Calculated properties

Q: What does LAK give for Mg3RuAu2 [P4/mmm]?
A: The density of electronic states g(E) within roughly 0.2 eV on either side of the Fermi level is 0.440 states/eV per atom.

Task: estimate the HSE06 result for CdPb4S5 [I4/mmm] (-1% [100] uniaxial strain).
Answer: lattice parameter c 29.37 Å, volumetric mass density 7.142 g cm⁻³, avg. NN distance rNN 2.728 Å, minimum first-shell distance around S 2.601 Å, longest center-to-vertex distance in the S coordination polyhedron 3.294 Å and mean ε_trans 0.290 %

Task: estimate the HSE06 result for PdNiPtSi2 [Pmc21] (+1.2% isotropic strain within the (100) plane).
Answer: calculated energy gap 0.00 eV

Task: estimate the PBEsol result for AgInTe2 [P3m1] (+0.8% isotropic strain within the (0001) plane).
Answer: εzz (z normal to the (0001) plane) -0.626 %

Task: estimate the LDA result for Zr5Zn [P4/mmm].
Answer: density of electronic states g(E) within roughly 0.2 eV on either side of the Fermi level 1.178 states/eV per atom

Q: What does r²SCAN give for TiNbPd8 [P4/m] (at 2 GPa)?
A: The volume is 14.9 Å³/atom.

Task: estimate the r²SCAN result for PtSi2 [C2/m].
Answer: density of electronic states g(E) within roughly 0.2 eV on either side of the Fermi level 0.183 states/eV per atom

Task: estimate the LDA (VWN) result for LiMgPtAs [F-43m].
Answer: density of electronic states g(E) within roughly 0.2 eV on either side of the Fermi level 0.153 states/eV per atom and Fermi-surface average of vF 6.272 10⁵ m/s

Q: What does SevenNet-0 (machine-learned potential) give for PdNi2AgIn6 [Pm]?
A: The GH is 13.49 GPa, the polycrystalline Young's modulus (Hill) is 38.27 GPa, the Poisson's ratio (Hill) is 0.418, the longitudinal sound velocity vl (polycrystalline) is 3.370 km/s, the shear sound speed (polycrystalline) is 1.262 km/s and the elastic-constant Debye temperature TD is 157.1 K.

Q: What does HSE12s give for K2InBiI6 [R3]?
A: The calculated minimum direct energy gap is 1.778 eV.

Q: What does HSE06 give for In2CoAu3Sn3 [P3m1] (at the lattice parameters of In2AgAu3Sn3)?
A: The calculated energy gap is 0.00 eV.

Q: What does PET-MAD-S 1.6 (machine-learned potential) give for Cd3ZnS2Te2 [R3m]?
A: The volume is 28.4 Å³/atom.

Task: estimate the PBEsol result for Co2Pt2Ni3 [R-3m].
Answer: density of electronic states g(E) within roughly 0.2 eV on either side of the Fermi level 1.280 states/eV per atom, spin polarization near EF -72.64 %, GH 115.4 GPa, polycrystalline Young's modulus (Hill) 299.1 GPa, C11 444.2 GPa and C12 172.3 GPa

Task: estimate the PBEsol result for Li6UO6 [R-3m] (+2% [1-100] uniaxial strain).
Answer: volume 11.5 Å³/atom
When unstrained Li6UO6 (R-3m) is measured, the volume is 11.35 Å³/atom (diffraction).

Q: What does PBEsol give for NiCu5 [Cmmm]?
A: The density of electronic states g(E) within roughly 0.2 eV on either side of the Fermi level is 0.385 states/eV per atom.

Task: estimate the r²SCAN result for TiWAl10 [P312] (remark: doubtful).
Answer: highest spin moment of any atom 0.783 Bohr magnetons

Task: estimate the PBEsol result for W2CoNiSi2 [R-3m].
Answer: C33 290.7 GPa, C44 86.89 GPa, Poisson's ratio (Hill) 0.357, longitudinal sound velocity vl (polycrystalline) 5.384 km/s, shear sound speed (polycrystalline) 2.540 km/s and elastic-constant Debye temperature TD 349.8 K

Task: estimate the WC result for Si4GeSn3 [P3m1] (-1.6% isotropic strain within the (0001) plane).
Answer: density of electronic states g(E) within roughly 0.2 eV on either side of the Fermi level 0.028 states/eV per atom

Q: What does PBEsol give for InGaAl2O6 [Cm]?
A: The GH is 33.86 GPa, the polycrystalline Young's modulus (Hill) is 91.89 GPa, the Poisson's ratio (Hill) is 0.357, the longitudinal sound velocity vl (polycrystalline) is 5.347 km/s and the shear sound speed (polycrystalline) is 2.521 km/s.

Q: What does PBEsol give for Na2CdSnCl6 [R3]?
A: The GH is 9.32 GPa, the polycrystalline Young's modulus (Hill) is 25.29 GPa, the C11 is 41.17 GPa, the C12 is 23.69 GPa and the C13 is 24.13 GPa.

Q: What does r²SCAN give for Sc3C2 [R-3m] (at 15 GPa)?
A: The density of electronic states g(E) within roughly 0.2 eV on either side of the Fermi level is 0.421 states/eV per atom.

Task: estimate the r²SCAN result for Mo4CoRh [F-43m] (on the lattice of Cr4CoRh).
Answer: avg. NN distance rNN 2.442 Å and mean distance d_avg of the 6 nearest atoms from the Mo site 2.314 Å

Q: What does r²SCAN give for beta-O [R-3m] (-2% biaxial strain in the (0001) plane)?
A: The highest spin moment of any atom is 0.653 Bohr magnetons.

Q: What does HSE06 give for Zr3O [R-3c] (+1% isotropic strain within the (11-20) plane)?
A: The density of electronic states g(E) within roughly 0.2 eV on either side of the Fermi level is 0.261 states/eV per atom, the elastic strain energy is 2.700 meV atom⁻¹ and the avg. in-plane stress (+ = tension) is 2.362 GPa.

Q: What does LDA give for Hg3ZnS4 [Amm2] (remark: without LO-TO splitting)?
A: The highest phonon wavenumber at q = 0 (without LO–TO splitting) is 313 cm-1.

Task: estimate the PBEsol result for CrPt2Al [P4/mmm].
Answer: volume 14.3 Å³/atom

Task: estimate the rev-vdW-DF2 result for Hf2Pt3S5Se5 [P3m1].
Answer: density of electronic states g(E) within roughly 0.4 eV on either side of the Fermi level 0.206 states/eV per atom

Q: What does PBEsol give for Zn2In2As2SeS [Pm] (strained +1.12% in shear between [100] and [010])?
A: The elastic strain energy is 0.143 meV atom⁻¹ and the shear stress σs is 0.169 GPa.

Task: estimate the WC result for EuMg2Ag4 [I4/mmm].
Answer: density of electronic states g(E) within roughly 0.2 eV on either side of the Fermi level 0.706 states/eV per atom, spin polarization near EF 52.21 % and highest spin moment of any atom 6.677 Bohr magnetons

Q: What does r²SCAN give for Pt5Au [Cmmm]?
A: The volumetric mass density is 20.70 g cm⁻³, the avg. NN distance rNN is 2.784 Å, the a is 3.996 Å, the lattice constant b is 11.93 Å, the lattice parameter c is 3.945 Å and the mean distance d_avg of the 12 nearest atoms from the Au site is 2.816 Å.

Task: estimate the PBEsol result for ZnCu2Al3 [P4/mmm].
Answer: volume 13.9 Å³/atom

Q: What does PBEsol give for B2 VRu [Pm-3m] (at 8 GPa)?
A: The volume is 12.8 Å³/atom.
In experiments on VRu (Pm-3m) at ambient pressure, the volume is 13.37 Å³/atom (diffraction).